Calculations on Na3AlAsP in No. 12 with PET-OMAD-S+D3(BJ) (machine-learned potential) (remark: doubtful: it relaxed to a cell whose proportions differ from the given one's by over 8%) yield a formation energy of -0.5 eV per atom.
With r²SCAN+D3(BJ), we obtain for tin vanadium sulfide (SnVS4) in No. 160 a magnetic moment of 0.2 μB per atom.
Calculations on hafnium vanadium fluoride (HfVF6) in No. 225 with r²SCAN yield a magnetic moment of 0.4 μB per atom.
Calculations on MgAgF4 in P21/c with MS1 yield a computed band gap of 0.0 eV.
Calculations on intermetallic Mg3Pd6Ag2Au in No. 12 (-0.8% (001) biaxial strain) with SevenNet-l3i5 (machine-learned potential) yield a lowest optical phonon at the zone centre (negative if imaginary) of 57.59 cm⁻¹.
With rVV10, we obtain for GeSc2STe3 in No. 160 (-0.5% (0001) biaxial strain) a computed band gap of 0.0 eV.
Calculations on 1T-PdSe2 in P-3m1 with r²SCAN+rVV10 yield a volume of 20 Å³ per atom. In experiments on PdSe2 (Pbca), the volume is 21.20 Å³/atom (diffraction).
With r²SCAN, we obtain for In4BAs5 in I-4 (remark: without LO-TO splitting) a highest zone-center phonon of 532 cm⁻¹.
Calculations on intermetallic VPt3 in No. 221 (+3% uniaxial strain parallel to [001]) with HISS yield a density of states within about 0.2 eV of the Fermi level of 0.325 states/eV per atom, a spin polarisation near the Fermi level of 60.71 %, a largest spin moment on one atom of 2.006 μB, an energy relative to the unstrained cell of 11.55 meV/atom and a uniaxial stress, positive in tension of 7.872 GPa. Experimentally, unstrained VPt3 (phase not stated) has an ordered moment of 1 μB (for V, 1.7 K, atomically ordered).
With PBEsol, we obtain for epsilon1-Cu3Ge in Pmmn (-0.75% biaxial strain in the (001) plane) a volume of 12 Å³ per atom.
Calculations on intermetallic ScZrZnCd in No. 139 with PBEsol (remark: without LO-TO splitting) yield a highest zone-center phonon of 250 cm⁻¹.
Calculations on intermetallic AgRhPdZn in No. 216 with r²SCAN yield a lowest optical phonon at the zone centre (negative if imaginary) of 143.2 cm⁻¹.